trigonal VNbSnS6 [P3m1, trigonal] | rVV10 | electronic density of states near the Fermi level (within about 0.4 eV) 0.483 states/eV per atom | spin polarization near the Fermi level 47.66 % | largest single-site spin moment (m_max) 1.130 μB
cubic CoMg [Fd-3m, cubic], neutral interstitial nitrogen (N_i), 24-atom simulation cell | EV93 (remark: doubtful) | total magnetization of the cell 16.99 μB
Zr2Nb2BiSb [Cmcm] | DFT-r2SCAN | electronic density of states near the Fermi level (within about 0.4 eV) 0.512 states/eV per atom | VRH shear modulus G 36.91 GPa | Hill-averaged Young's modulus 100.7 GPa | ΔE_mix vs. I4/mmm ZrNbSb and I4/mmm ZrNbBi 6.35 meV per atom | νH 0.364 | speed of sound (longitudinal, polycrystalline) 4.411 km s⁻¹
orthorhombic TeSe [P212121, orthorhombic], (001) surface plane, slab thickness = 5.6 Å | DFT-r2SCAN | ionization energy 4.74 eV
perovskite GaLuO3 [Pnma, orthorhombic], (100) surface plane, slab thickness = 11.0 Å | HSE12s+SOC | ionization energy 7.51 eV
tetragonal Al2VTi [I4/mmm, tetragonal], (100) surface plane, slab thickness = 11.6 Å | DFT-r2SCAN | electronic density of states near the Fermi level (within about 0.2 eV) 0.646 states/eV per atom
cubic ZnIr2Zr [Fm-3m, cubic], (110) surface plane, slab thickness = 6.6 Å | DFT-r2SCAN | mean nearest-neighbour distance 2.650 Å | vertical distance between the film's topmost and bottommost nuclei 4.910 Å | minimum distance between any two atoms 2.579 Å
Pt5Se6Te4 [P-1], neutral Pt-on-Te antisite (site 1 of 2), 30-atom cell, from the pure elements | r²SCAN+rVV10 | defect formation enthalpy ΔHf 1.33 eV
trigonal ordered Cd0.75Hg0.25Se0.75Te0.25 [P3m1, trigonal], neutral selenium-on-tellurium antisite (Se_Te), 32-site supercell, all Δμ = 0 relative to the elemental phases | MACE-MPA-0 (machine-learned potential) | defect formation enthalpy ΔHf -0.17 eV
tetragonal ZnPtIrZr [I-4m2, tetragonal], (100) surface plane, slab thickness = 8.2 Å | MGGAC | workfunction 4.33 eV
orthorhombic Ni4Nb [Imma, orthorhombic], (001) surface plane, slab thickness = 12.2 Å | MGGAC | workfunction 4.86 eV
monoclinic Al4Ga3BN8 [Cm, monoclinic] | DFT-HSE06 | calculated maximum gap around the Fermi energy 4.282 eV | calculated ε(lowest unoccupied) − ε(highest occupied) 4.282 eV
hexagonal AlZn2Pt [P63/mmc, hexagonal], neutral aluminum-on-zinc antisite (Al_Zn), 32-atom simulation cell | r²SCAN+SOC | electronic density of states near the Fermi level (within about 0.4 eV) 0.200 states/eV per atom
cubic AlNaFr2Cl6 [Fm-3m, cubic], lead substituting for sodium (Pb_Na), sublattice concentration 1/4 | DFT-PBEsol | calculated maximum gap around the Fermi energy 3.821 eV | calculated ε(lowest unoccupied) − ε(highest occupied) 0.000 eV
CdV2Br6, two-dimensional structure | HISS | calculated maximum gap around the Fermi energy 4.605 eV | calculated ε(lowest unoccupied) − ε(highest occupied) 4.605 eV | largest single-site spin moment (m_max) 2.757 μB
orthorhombic SnInCu2 [Pmc21, orthorhombic] | GAM (remark: doubtful: it relaxed to a cell whose proportions differ from the given one's by over 8%) | atomic volume 18.7 Å3/atom
monoclinic Ba3NF3 [P21/m, monoclinic], (010) surface plane, slab thickness = 4.0 Å | DFT-r2SCAN | mean nearest-neighbour distance 2.481 Å | vertical distance between the film's topmost and bottommost nuclei 2.285 Å | minimum distance between any two atoms 2.344 Å
tetragonal ordered In0.8Al0.2As [I-4, tetragonal], (100) surface plane, slab thickness = 14.2 Å | DFT-PBEsol | ionization energy 4.70 eV
Cs2CaCd2S4 [C2/m], (010) surface, 8.4 Å film | DFT-HSE06 | calculated band gap 2.41 eV
tetragonal ZrLaAs [P4/nmm, tetragonal], (100) surface plane, slab thickness = 10.4 Å | DFT-r2SCAN | E_surf 1.30 J/m^2
trigonal SnCu2P2 [P-3m1, trigonal], (11-20) surface plane, slab thickness = 5.7 Å | SevenNet-0 (machine-learned potential) | E_surf 0.59 J/m^2
trigonal Al3Cu3Ir2 [P3m1, trigonal], (11-20) surface plane, slab thickness = 8.3 Å | DFT-r2SCAN | E_surf 1.69 J/m^2
USi2 [I41/amd] | MACE-MPA-0 (machine-learned potential) | atomic volume 17.9 Å3/atom; vs experimental value: volume = 18.14 Å³/atom (diffraction)
AlCo2Ir, (110)-cut slab, thickness ~7 Å, Cu replacing the outermost Al atoms | PBEsol+DMFT | maximum dynamically screened moment of a d shell in the paramagnetic state 0.871 μB | largest instantaneous d-electron local moment 1.643 μB | quasiparticle mass enhancement 1.870